First-principles data

* LaPdCuLi intermetallic in R3m: DFT-PBEsol volume per atom 19.4 Å³ per atom
* CuAl₃ intermetallic in P6₃/mmc: PET-MAD-S 1.6 (machine-learned potential) volume per atom 15.4 Å³ per atom
* AsHRb₂Sn in P2₁/m: SG4 volume per atom 31.0 Å³ per atom
* YS₂ (yttrium sulfide) in P2₁/c: r2SCAN-L volume per atom 20.0 Å³ per atom
* zinc blende SnTe: DFT (LDA) volume per atom 43.2 Å³ per atom; vs expt.: SnTe (Fm-3m): volume = 31.11 Å³/atom (diffraction)
* Sc5Cu4Al in P4/mmm, +1.5% uniaxial strain along [100]: PET-OMat-S (machine-learned potential) volume per atom 17.7 Å³ per atom
* Zr2AlB in R-3m: DFT-PBEsol volume per atom 17.8 Å³ per atom
* ScAgLi₂ intermetallic in Fm-3m: WC volume per atom 16.9 Å³ per atom
* BaAg₄Se₃ (barium silver selenide) in Cmcm: MACE-MPA-0 (machine-learned potential) volume per atom 25.0 Å³ per atom
* C₂H₆ISb in Pbca: PET-OMAD-S+D3(BJ) (machine-learned potential) volume per atom 12.6 Å³ per atom
* TlSe-type InGaTe2 in I4/mcm: DFT-r2SCAN volume per atom 30.9 Å³ per atom
* ThCr2Si2-type BaPd2As2 in I4/mmm, at 4.5 GPa: DFT-HSE06 volume per atom 19.9 Å³ per atom
* As₂Ba₃OZn in P4/mmm: DFT (LDA) volume per atom 31.2 Å³ per atom
* CGe₃Si₃Ta in P3m1: GFN1-xTB (tight binding) volume per atom 19.2 Å³ per atom
* InLu₅N₆ (indium lutetium nitride) in C2/m: DFT-PBEsol volume per atom 13.0 Å³ per atom
* B₂S₄Sr in R-3, +2% (0001) biaxial strain: MACE-MPA-0 (machine-learned potential) volume per atom 24.0 Å³ per atom; vs expt.: unstrained B2S4Sr (R-3): volume = 21.93 Å³/atom (diffraction)